First-principles data

With MS0, we obtain for TaTi₅C₃ (R3) (remark: doubtful: it includes the strain energy of another functional's geometry) a ΔEf of -0.62 eV/atom. With RPA@r2SCAN, we obtain for β-cristobalite aluminium orthophosphate (F4̄3m) a ΔEf of -2.84 eV/atom. In experiments on AlPO4 (P3221), the formation enthalpy is -1734 kJ/mol (298.15 K, HF solution calorimetry of Juza et al.). Calculations on Ag2Au2Sn (Cm) with r2SCAN meta-GGA yield a ΔEf of -0.03 eV/atom. With DFT (PBEsol), we obtain for GaAl2BAs4 (Pm) a ΔEf of -0.20 eV/atom.